DFT results

| compound | space group | system | theory | remark | result | measured |
|---|---|---|---|---|---|---|
| InTaF6 | Fm-3m, #225 | - | DFT (LDA) | - | electron effective mass m* 2.51 m₀ | - |
| VCr3 | Fm-3m, #225 | - | DFT-PBEsol | - | C44 83.82 GPa; Poisson's ratio νH in the Hill approximation 0.311; isotropic aggregate VP 7.438 km s⁻¹; shear sound speed (polycrystalline) 3.897 km s⁻¹; θD^el 574.9 K | - |
| CaPdAlSi2 | I-4m2, #119 | - | MACE-MPA-0 (machine-learned potential) | - | E_form -0.63 eV per atom | - |
| HfZr2TaN4 | P3m1, #156 | - | DFT (r2SCAN) | - | E_form -1.70 eV per atom | - |
| Ta2NbCN2 | Cm, #8 | - | HISS | - | N(E) within ~0.4 eV of EF 0.342 states/eV per atom; ΔH_mix relative to Ta2NbN3 (Amm2) and Ta2NbC3 (Amm2) -10.90 meV per atom | - |
| Y2In2GaN5 | R-3m, #166 | - | DFT-PBEsol | - | directional harmonic mean hole mass ⟨1/mh*⟩⁻¹ 0.655 m₀; GH 70.65 GPa; aggregate Young's modulus Y (VRH) 187.2 GPa; C11 310.1 GPa; C12 135.8 GPa | - |
| Ti2Pd2NiCuZn2 | P-4m2, #115 | - | hybrid DFT (HSE06) | - | calculated band gap 0.00 eV | - |
| Sc2TiSe4 | Cmmm | - | DFT (LDA) | doubtful: the smearing may have much effect on the result | magnetic moment per atom 0.00 μB per atom | - |
| TaPdCu | P-6m2, #187 | - | DFT (r2SCAN) | - | calculated band gap 0.00 eV | - |
| Ba4Hf3SnO12 | P4/mmm, #123 | - | DFT (r2SCAN) | - | crystal density 8.012 g/cm3; average nearest-neighbor distance 2.249 Å; cell parameter a 4.171 Å; c-axis length 16.62 Å; average distance from the Sn site to its 6 nearest neighbors 2.073 Å | - |
| LaNi2Si | R-3m, #166 | - | WC | doubtful: the average over energy may be far from the value at the Fermi level itself, and can even change the other way | N(E) within ~0.2 eV of EF 0.720 states/eV per atom | - |
| Al4PAsSb2 | P-4m2, #115 | - | rSCAN | - | E_form -0.44 eV per atom | - |
| Sc2RuMg2 | I4/mmm | - | hybrid DFT (HSE06) | - | cell volume per atom 20.8 A^3/atom | - |
| SrGa2O4 | C2 | - | DFT (r2SCAN) | - | cell volume per atom 14.5 A^3/atom | SrGa2O4 (P21/c): volume = 14.42 Å³/atom (diffraction) |
| Ba4GeP | P4/mmm, #123 | - | hybrid DFT (HSE06) | - | cell volume per atom 40.4 A^3/atom | - |
| NiAuAgIn | I-4m2 | - | DFT-PBEsol | - | E_form -0.05 eV per atom | - |
| BiSbTe | C2/m, #12 | at a pressure of 1 GPa | HSE06+D3(BJ) | - | lowest zone-center optical phonon frequency (negative if imaginary) -26.08 cm-1 | - |
| CsIO3 | R3m | - | DFT (r2SCAN) | - | highest Γ-point phonon frequency of the simulation cell 794.0 cm-1 | - |
| FeNi3Al4 | P4/mmm, #123 | +2.4% biaxial strain in (100), no Poisson relaxation | PET-OMAD-S (machine-learned potential) | without LO-TO splitting | highest Γ-point phonon frequency 357 cm-1 | - |
| TaRu2Si | P4/mmm, #123 | - | RPA@r2SCAN | - | E_form -0.50 eV per atom | - |
| Cd6Te5Se | Cm | +2.25% biaxial strain in the (010) plane, other dimensions held | TPSSh | - | calculated band gap 1.09 eV | - |
| AlGa3S2Se4 | Cm | - | DD-r2SCANH+SOC | - | calculated smallest valence-to-conduction band gap at the same k-point 3.455 eV | - |
| TaNi2 | Immm, #71 | - | DFT (LDA) | - | calculated band gap 0.00 eV | - |
| Ba3SnO4 | I4/mmm, #139 | - | optB88-vdW | - | N(E) within ~0.2 eV of EF 0.369 states/eV per atom | - |
| CdZn3SSe3 | P3m1, #156 | - | DFT-PBEsol | - | cell volume per atom 22.9 A^3/atom | - |
| Mg2CdZnO4 | R3m, #160 | ε_[0001] = +1%, uniaxial | DFT-PBEsol | - | cell volume per atom 10.4 A^3/atom | - |
| PbSi3C3Sn | Pm | +1% biaxial strain in the (001) plane | DFT-PBEsol | - | lowest zone-center optical phonon frequency (negative if imaginary) 67.27 cm-1 | - |
| Ti4GaSiN2 | P-6m2, #187 | - | DFT (r2SCAN) | - | room-temperature resistivity 28.1 uOhm cm | - |
| TaNi2Al | Fm-3m, #225 | +1% biaxial strain in (001), no Poisson relaxation | hybrid DFT (HSE06) | - | lowest zone-center optical phonon frequency (negative if imaginary) 124.3 cm-1 | - |
| In2AlN3 | Pm | - | hybrid DFT (HSE06) | - | calculated band gap 1.49 eV | - |
| Li2ReBr6 | R-3 | - | optB86b-vdW | not the ground state; doubtful | electron effective mass m* 1.64 m₀ | - |
| Ag2Ga2STe3 | P3m1 | on the lattice of In2Ga2STe3 | rVV10 | - | average nearest-neighbor distance 2.632 Å; average distance from the Ag site to its 4 nearest neighbors 2.711 Å | - |